[G0W0@r2SCAN] Zr₅TiMo₁₂O₄₇Se [P1], start: r²SCAN: minimum direct G0W0 band gap (r2SCAN starting point) = 3.33 eV, difference between the direct and fundamental band gaps (G0W0 from r2SCAN) = 0.01 eV
[G0W0@r2SCAN] T2-MgAl₂C₂: minimum direct G0W0 band gap (r2SCAN starting point) = 4.08 eV, difference between the direct and fundamental band gaps (G0W0 from r2SCAN) = 1.34 eV
[G0W0@r2SCAN] Mg4TeSe3 [R-3m], start: r²SCAN: minimum direct G0W0 band gap (r2SCAN starting point) = 2.64 eV, difference between the direct and fundamental band gaps (G0W0 from r2SCAN) = 0.84 eV
[G0W0@r2SCAN] RbSnBr₃ (rubidium tin tribromide) [Pnma], start: r²SCAN: minimum direct G0W0 band gap (r2SCAN starting point) = 2.52 eV, difference between the direct and fundamental band gaps (G0W0 from r2SCAN) = 0.00 eV
[G0W0@r2SCAN] Rb5AgP2 [P63/mmc], start: r²SCAN: minimum direct G0W0 band gap (r2SCAN starting point) = 1.21 eV, difference between the direct and fundamental band gaps (G0W0 from r2SCAN) = 0.17 eV
[G0W0@r2SCAN] HfGeO₄ (hafnium germanate) [I4₁/amd]: minimum direct G0W0 band gap (r2SCAN starting point) = 6.95 eV, difference between the direct and fundamental band gaps (G0W0 from r2SCAN) = 0.00 eV
[G0W0@r2SCAN] calcium yttrium gallium selenide (CaYGaSe₄) [Pnma], start: r²SCAN: minimum direct G0W0 band gap (r2SCAN starting point) = 3.61 eV, difference between the direct and fundamental band gaps (G0W0 from r2SCAN) = 0.18 eV
[G0W0@r2SCAN] Er6PtCl10 [P-1], start: r²SCAN (remark: 4f levels left out): minimum direct G0W0 band gap (r2SCAN starting point) = 1.77 eV, difference between the direct and fundamental band gaps (G0W0 from r2SCAN) = 0.17 eV
[G0W0@r2SCAN] CsMgP [P4/nmm], start: r²SCAN: minimum direct G0W0 band gap (r2SCAN starting point) = 2.55 eV, difference between the direct and fundamental band gaps (G0W0 from r2SCAN) = 0.03 eV
[G0W0@r2SCAN] La₈PdTa₆WO₃₂ [P1], start: r²SCAN: minimum direct G0W0 band gap (r2SCAN starting point) = 2.40 eV, difference between the direct and fundamental band gaps (G0W0 from r2SCAN) = 0.04 eV
[G0W0@r2SCAN] Sc₂Te₃ (scandium sesquitelluride) [C2/c]: minimum direct G0W0 band gap (r2SCAN starting point) = 1.26 eV, difference between the direct and fundamental band gaps (G0W0 from r2SCAN) = 0.27 eV
[G0W0@r2SCAN] CdS2 [Pnnm], start: r²SCAN: minimum direct G0W0 band gap (r2SCAN starting point) = 2.30 eV, difference between the direct and fundamental band gaps (G0W0 from r2SCAN) = 0.36 eV
[G0W0@r2SCAN] Y₂VO₄(PO₄) [I4̄m2]: minimum direct G0W0 band gap (r2SCAN starting point) = 5.87 eV, difference between the direct and fundamental band gaps (G0W0 from r2SCAN) = 0.00 eV
[G0W0@r2SCAN] chalcopyrite cadmium germanium diarsenide, start: r²SCAN: minimum direct G0W0 band gap (r2SCAN starting point) = 0.41 eV, difference between the direct and fundamental band gaps (G0W0 from r2SCAN) = 0.00 eV [experiment: band gap 0.53 eV (chalcopyrite, 298 K)]
[G0W0@r2SCAN] Al₃AsS₃ [Pmn2₁], start: r²SCAN: minimum direct G0W0 band gap (r2SCAN starting point) = 3.02 eV, difference between the direct and fundamental band gaps (G0W0 from r2SCAN) = 0.00 eV
[G0W0@r2SCAN] strontium gallium niobium oxide (Sr₂GaNbO₆) [I4/m], start: r²SCAN: minimum direct G0W0 band gap (r2SCAN starting point) = 5.46 eV, difference between the direct and fundamental band gaps (G0W0 from r2SCAN) = 0.00 eV [experiment: band gap 3.8 eV (powder, diffuse reflectance)]